HSE06 gives tetragonal KLi(NO3)2 [P-4, No. 81] a computed least direct gap of 5.52 eV.
r2SCAN predicts that rhombohedral SrThAs2 [R-3m, No. 166] has a computed least direct gap of 1.02 eV.
HSE06+D3 predicts that orthorhombic LiCaP [Pnma, No. 62] has a computed least direct gap of 1.82 eV, a density of 2.46 g/cm³ and an energy above competing phases of -118 meV/atom.
HSE06 gives Be2AlAsSe2 [Pmn21] a computed least direct gap of 2.02 eV.
HSE06+D3 predicts that monoclinic PbSnI4 [P21/m, No. 11] has a computed least direct gap of 1.91 eV, a computed band gap with spin-orbit coupling of 1.59 eV, a density of 5.72 g/cm³ and an energy above competing phases of 41 meV/atom.
PBE predicts that rhombohedral BaGaH5 [R32, No. 155] has a computed least direct gap of 3.06 eV.
r²SCAN+rVV10 predicts that vacancy-ordered double perovskite Cs2PtBr6 has a computed least direct gap of 1.49 eV. When Cs2PtBr6 (Fm-3m) is measured, the optical gap is 1.88 eV (powder).
HSE06 predicts that trigonal CsNa2TaO4 [P3121, No. 152] has a computed least direct gap of 5.27 eV and a computed band gap with spin-orbit coupling of 5.24 eV.
HSE06 predicts that rhombohedral CaSnTe2 [R-3m, No. 166] has a computed least direct gap of 1.52 eV.
HSE06 gives cubic BeO [F-43m, No. 216] a computed least direct gap of 9.59 eV, a density of 3.06 g/cm³ and an energy above competing phases of 8 meV/atom. Measurements on BeO (P63mc) find a band gap of 10.5 eV. Measurements on BeO (alpha, hexagonal, P63mc) find a density of 3 g/cm³.
HSE06 predicts that K2CN2 [P21] has a computed least direct gap of 4.37 eV.
HSE06 gives orthorhombic Al4P2S3 [Cmc21, No. 36] a computed least direct gap of 3.27 eV, a density of 2.25 g/cm³ and an energy above competing phases of 16 meV/atom.
HSE06+D3 gives orthorhombic KZnSb [Pnma, No. 62] a computed least direct gap of 1.02 eV, a density of 5.04 g/cm³ and an energy above competing phases of -96 meV/atom.
HSE06 gives monoclinic AgNO3 [P21/m, No. 11] a computed least direct gap of 4.17 eV.
HSE06 predicts that trigonal GePH [P3m1, No. 156] has a computed least direct gap of 3.40 eV.
HSE06 gives orthorhombic RbY2CuSe4 [Cmcm, No. 63] a computed least direct gap of 1.93 eV.
HSE06 predicts that monoclinic ZrTiO4 [P2/c, No. 13] has a computed least direct gap of 5.09 eV. In experiments on ZrTiO4 (alloy, Pbcn), the band gap is 3.65 eV (diffuse reflectance at room temperature).
HSE06 predicts that orthorhombic K3MoOHS4 [Pmn21, No. 31] has a computed least direct gap of 2.79 eV.
HSE06 predicts that monoclinic Sb2As2Se5I2 [C2, No. 5] has a computed least direct gap of 1.48 eV.
HSE06 gives trigonal Zn5Sb2Br4 [P31m, No. 157] a computed least direct gap of 1.93 eV.
HSE06 gives Cs3Sn2Br9 [P3m1] a computed least direct gap of 1.37 eV.
r2SCAN predicts that monoclinic PbBeB2O5 [P21/c, No. 14] has a computed least direct gap of 4.31 eV.
HSE06 predicts that triclinic PbPdF8 [P-1, No. 2] has a computed least direct gap of 3.84 eV.
r2SCAN predicts that orthorhombic AgNO2 [Imm2, No. 44] has a computed least direct gap of 2.00 eV.